Calculated properties

tetragonal CdSn₂Se₂Te (I4/mmm, no. 139) was studied in PET-OMat-S (machine-learned potential), where its bulk modulus equals 44 GPa.
CoNiAs (F-43m) was studied in DFT (PBEsol), where its bulk modulus equals 189 GPa.
GaAl2As3 (P3m1) was studied in PET-OMat-S (machine-learned potential), where its bulk modulus equals 64 GPa.
monoclinic MoIrNi (P2₁/m, no. 11) was studied in MACE-MPA-0 (machine-learned potential), where its bulk modulus equals 258 GPa.
Within PET-OMat-S (machine-learned potential), monoclinic Sc₅Ni (C2/m, no. 12) is found to have a bulk modulus of 56 GPa.
Within DFT (r2SCAN), orthorhombic V₄Ni (Fmmm, no. 69) (at 12 GPa) is found to have a bulk modulus of 247 GPa.
Within MACE-MPA-0 (machine-learned potential), cubic LiMgPtBi (F-43m, no. 216) (in the unit cell of LiMgPtSb) is found to have a bulk modulus of 99 GPa.
trigonal Zn₆STe₅ (P3m1, no. 156) was studied in PET-OMat-S (machine-learned potential), where its bulk modulus equals 45 GPa.
hexagonal LuAl₂Ga₆ (P6/mmm, no. 191) was studied in SevenNet-0 (machine-learned potential), where its bulk modulus equals 63 GPa.
TaNbWMo (P4222) was studied in DFT (PBEsol), where its bulk modulus equals 247 GPa.
monoclinic C₄H₇I₂NSe₂ (Cc, no. 9) was studied in DFT (r2SCAN), where its bulk modulus equals 8 GPa.
Within DFT (r2SCAN), trigonal SnCdS₂ (P-3m1, no. 164) is found to have a bulk modulus of 68 GPa.
Within rVV10, monoclinic SnFBr (P2₁/m, no. 11) is found to have a bulk modulus of 21 GPa.
tetragonal Ba₃Mg₄La (P4/mmm, no. 123) was studied in PET-OMat-S (machine-learned potential), where its bulk modulus equals 17 GPa.
Within PET-OMat-S (machine-learned potential), tetragonal Ti₃Ni₂Zn (P4/mmm, no. 123) is found to have a bulk modulus of 136 GPa.
orthorhombic FeZn₅Cd (Ama2, no. 40) was studied in SevenNet-l3i5 (machine-learned potential), where its bulk modulus equals 89 GPa.
Within DFT (r2SCAN), hexagonal chromium monosulfide (P6₃/mmc, no. 194) (remark: not the ground state) is found to have a bulk modulus of 80 GPa.
Within SevenNet-0 (machine-learned potential), monoclinic BaIn₂O₄ (P2₁/m, no. 11) is found to have a bulk modulus of 97 GPa.
RuNi2Pt2Pd (P4/mmm) was studied in PET-OMat-S (machine-learned potential), where its bulk modulus equals 212 GPa.
Within DFT (r2SCAN), tetragonal ordered TiAuAl₀.₅Ga₀.₅ (P-4m2, no. 115) is found to have a bulk modulus of 131 GPa.
monoclinic Mg₂AgGaTe₃Se (Cc, no. 9) was studied in PET-OMat-S (machine-learned potential), where its bulk modulus equals 38 GPa.
orthorhombic ordered Mo₂Si₀.₅Ge₀.₅ (Pmc2₁, no. 26) was studied in MACE-MPA-0 (machine-learned potential), where its bulk modulus equals 238 GPa.
rhombohedral ordered Ga₀.₂In₀.₆Al₀.₂N (R3m, no. 160) (in the unit cell of ScIn₃AlN₅) was studied in DFT (r2SCAN), where its bulk modulus equals 129 GPa.
Within PET-OMat-S (machine-learned potential), orthorhombic RuCoNi₂ (Imm2, no. 44) is found to have a bulk modulus of 205 GPa.
In the lab, Bi2Se3 (R-3m) shows a bulk modulus of 32.9 GPa (powder, equation-of-state fit). Within r²SCAN+D3(BJ), Bi2Se3 (P-3m1) is found to have a bulk modulus of 33 GPa.
Within PET-OMAD-S (machine-learned potential), monoclinic PbSnSTe (P2/m, no. 10) is found to have a bulk modulus of 47 GPa.
tetragonal PbCa₂NP (P4/mmm, no. 123) was studied in SevenNet-l3i5 (machine-learned potential), where its bulk modulus equals 56 GPa.
triclinic Zn₃P₂O₈ (P-1, no. 2) was studied in hybrid DFT (HSE06), where its bulk modulus equals 78 GPa.
tetragonal CdY₂GaO (P4/mmm, no. 123) was studied in DFT (PBEsol), where its bulk modulus equals 84 GPa.
Within hybrid DFT (HSE06), hexagonal Ti₄InN₂S (P-6m2, no. 187) is found to have a bulk modulus of 160 GPa.
Within DFT (PBEsol), tetragonal HfCr₄Zn₃ (P4/mmm, no. 123) (in the unit cell of HfCr₄Al₃) is found to have a bulk modulus of 116 GPa.
tetragonal ordered Si₀.₅Sn₀.₅ (P-4m2, no. 115) was studied in GFN1-xTB (tight binding), where its bulk modulus equals 69 GPa.